- tetragonal Ag$_{16}$B$_8$Ga$_7$O$_{32}$Tl (I-4), (101) face: r2SCAN surface energy 0.90 J/m2
- trigonal strontium magnesium chloride Sr$_2$MgCl$_6$ (P-3): r2SCAN+rVV10 bulk modulus 42 GPa
- triclinic scandium titanium nitride ScTi$_5$N$_4$ (P-1), isolated Cu solute atom: r2SCAN heat of solution of Cu 2.93 eV, heat of solution of Cu at saturation 3.01 eV, change of volume by one atom of Cu 0.1 Å³, excess of the heat at saturation over that from the element 0.07 eV
- tetragonal nickel palladium indium nitride Ni$_4$Pd$_2$In$_2$N (P4/mmm), (111) face, spin polarization neglected: r2SCAN work function 4.63 eV
- monoclinic aluminum telluride AlTe (C2/m), neutral Al vacancy (V$_{\mathrm{Al}}$): r2SCAN+rVV10 change of the net moment by a vacancy 0.00 μB
- GdSc3S6 (P21/m): r2SCAN shear modulus 41 GPa, Young's modulus 106 GPa
- trigonal Ni$_{13}$Pt$_{11}$ intermetallic (P-3m1), (0001) face: r2SCAN (remark: on the Ni3Pt side of (0001), with the saddle 0.21 eV below the gas) barrier to splitting gaseous H2O in r2SCAN 0.00 eV
- monoclinic nickel palladium silicide NiPd$_3$Si$_4$ (C2/m), (31-2) face, spin polarization neglected: r2SCAN (remark: perhaps lowered by a distortion) surface energy 1.24 J/m2
- monoclinic barium yttrium indium oxide Ba$_3$YIn$_2$O$_4$ (P2$_1$/m): PBEsol formation energy -2.27 eV/atom
- Ba6Ge2O (P21/c): r2SCAN bulk modulus 23 GPa
- triclinic (C$_{16}$H$_{17}$ONSe)(C$_{16}$H$_{17}$O$_2$N) (P1): r2SCAN+D4 shear modulus 5 GPa, Young's modulus 13 GPa
- rhombohedral Pd$_6$Au$_3$In intermetallic (R-3m), (10-14) face: r2SCAN surface energy 1.31 J/m2
- CsCuHfSe3 (Cmcm): HSE06 computed least direct gap 1.14 eV, computed band gap with spin-orbit coupling 1.09 eV [experiment: band gap 1.2 eV (powder, diffuse reflectance)]
- TiRh3Ga2 (P4/nmm), (001) surface, sites: 2: RPA, on RPBE's structures adsorption energy of CO in the RPA 0.03 eV
- 4Hb-S$_2$Ta: optB86b-vdW density 7.14 g/cm³, energy above competing phases -5 meV/atom, states at Fermi level 0.53 per eV per atom [experiment: S2Ta (hexagonal, P63/mmc): density 6.86 g/cm³]
- monoclinic lanthanum gold arsenide La$_2$AuAs$_4$ (Pm): r2SCAN computed band gap 0.00 eV
- monoclinic tin tantalum oxide Sn$_3$Ta$_5$O$_{15}$ (Pc): r2SCAN density 7.76 g/cm³, energy above competing phases 98 meV/atom, cohesive energy 6.59 eV/atom, states at Fermi level 0.13 per eV per atom
- monoclinic barium copper silicide Ba$_2$Cu$_5$Si$_2$ (C2/m), (001) face: r2SCAN surface energy 0.67 J/m2
- Ba2InBi2F (P212121), (011) surface: r2SCAN+rVV10 surface energy 0.61 J/m2
- tetragonal V$_3$WRe$_5$Al intermetallic (P4mm): r2SCAN density 15.14 g/cm³, energy above competing phases 37 meV/atom, cohesive energy 6.65 eV/atom, states at Fermi level 0.55 per eV per atom
- tetragonal calcium tin selenide CaSnSe$_2$ (P4/mmm): r2SCAN+rVV10 formation energy -1.38 eV/atom
- tetragonal As$_4$In$_2$MgSi (I-42m): r2SCAN magnetic moment 0.00 μB/atom
- tetragonal cesium nickel aluminum silicide Cs$_2$NiAl$_4$Si$_2$ (I4/mmm): r2SCAN+rVV10 magnetic moment 0.00 μB/atom
- tetragonal actinium ruthenium germanide AcRu$_2$Ge$_2$ (I4/mmm): r2SCAN shear modulus 65 GPa, Young's modulus 164 GPa